Calculated properties

## Ga14AgMg in P4/mmm, no. 123
r2SCAN results
V/N: 17.8 Å³/atom

## Hf2CoIn in C2/m
r2SCAN results
V/N: 19.3 Å³/atom

## La4NiZn in F-43m
r2SCAN results
V/N: 28.1 Å³/atom

## TiSc3Mg2S8 in R-3m, no. 166
r2SCAN results
V/N: 21.2 Å³/atom

## Zr4SnC2Bi in P-6m2, no. 187
r2SCAN results
V/N: 18.5 Å³/atom

## SrTeCl6 in R-3, no. 148
r2SCAN+rVV10 results
V/N: 28.6 Å³/atom

## Ni7Fe5 in C2/m, no. 12
r2SCAN results
V/N: 11.1 Å³/atom

## Ag3CuF6 in P21/c
r2SCAN results
V/N: 13.4 Å³/atom

## MoSmBa2O6 in P-1, no. 2
r2SCAN+U results
V/N: 15.4 Å³/atom
experimental value: MoSmBa2O6 (I4/mmm): volume 15.25 Å³/atom (diffraction)

## C13H15N3O2S in P-1
r2SCAN+rVV10 results
V/N: 9.3 Å³/atom

## Ti3NiPt2 in Cmmm
r2SCAN results
V/N: 14.7 Å³/atom

## Ti8Ta2Rh in C2/m
r2SCAN results
V/N: 16.9 Å³/atom

## Ru5WV4 in P4/mmm, no. 123
r2SCAN results
V/N: 13.7 Å³/atom

## WPt12Zn3 in P4/mmm
r2SCAN results
V/N: 14.9 Å³/atom

## MnTi2 in I4/mcm, no. 140
r2SCAN results
V/N: 16.3 Å³/atom

## NH4BeCl3 in P1, no. 1
r2SCAN+rVV10 results
V/N: 13.6 Å³/atom